Mo, ε_biax = -0.8% in the (111) plane / r²SCAN / volume per atom 15.5 Å3/atom [experimental value: unstrained Mo (Im-3m): volume 15.58 Å³/atom (diffraction)]
CoMn (No. 221) / r²SCAN / volume per atom 11.5 Å3/atom
AgNi2Sn (No. 123) / SCAN+rVV10 / ΔHf 0.04 eV/atom
SrYGa (No. 139) / GGA-PBEsol (remark: without LO-TO splitting) / top zone-centre optical mode 174 1/cm
Sr2CuGe (No. 38) / WC (remark: doubtful: it includes the strain energy of another functional's geometry) / ΔHf -0.35 eV/atom
Zr3Ru2NiGa3 (P-62m) / HSE / DOS near EF (about ±0.2 eV) 0.523 states/eV per atom
ordered YInSe2.5S0.5 (No. 8) / rVV10 / volume per atom 28.9 Å3/atom
CuAl6Si2 (No. 189) / HISS / DOS near EF (about ±0.2 eV) 0.308 states/eV per atom
HgIn4As4Se (No. 160) / SevenNet-l3i5+D3(BJ) (machine-learned potential) / ΔHf -0.19 eV/atom
ScGaAl2N4 (Pm), -0.5% biaxial strain in the (100) plane / DD-RSH-CAM / computed lowest direct bandgap 4.933 eV
GeS2 (No. 92) / r²SCAN / εs 8.9
Zr3GeO8 (I-42m), +2% biaxial strain in the (110) plane, other dimensions held / r²SCAN (remark: without LO-TO splitting) / top zone-centre optical mode 739 1/cm
Al5Si (No. 189) / revTPSS / volume per atom 15.7 Å3/atom
PtTe (No. 166), uniaxial [1-100] strain of -2.4% / LDA (VWN) / DOS near EF (about ±0.2 eV) 0.471 states/eV per atom / average band velocity magnitude at EF 7.848 10⁵ m/s
ordered PbS0.5Te0.5 (No. 31) / rVV10 / volume per atom 32.3 Å3/atom
Cs2TeO4 (No. 139) / SCAN+rVV10 / harmonic mean of the directional hole effective masses 1.684 m_0
GaNbO4 (No. 119) / LAK / computed bandgap 2.25 eV
PtS (No. 84), ε_biax = +1.5% in the (001) plane / TASK / computed bandgap 0.52 eV [experimental value: unstrained PtS (P42/mmc): band gap 0.64 eV (thermal gap)]
Cu2GeS2Te (No. 44), uniaxial [010] strain of -1% / r2SCAN-L / strain-induced change in total energy -0.605 meV atom⁻¹ / uniaxial stress (tension positive) -0.982 GPa
MnCoS2 (No. 115) / LDA / volume per atom 15.4 Å3/atom
ScCo2Ag (No. 123) / HSE (remark: doubtful: it relaxed to a cell whose proportions differ from the given one's by over 8%) / volume per atom 15.8 Å3/atom
Na2MgC2O6 (No. 166) / MACE-MPA-0 (machine-learned potential) (remark: without LO-TO splitting) / top zone-centre optical mode 1408 1/cm
α-quartz GeO2, ε_biax = -1.5% in the (0001) plane / r2SCAN+D3(BJ) / strain-induced change in total energy 1.482 meV atom⁻¹ / average in-plane normal stress (+ tensile, − compressive) -1.212 GPa
Ge6SSe4Te (No. 156) / HSE / computed bandgap 0.48 eV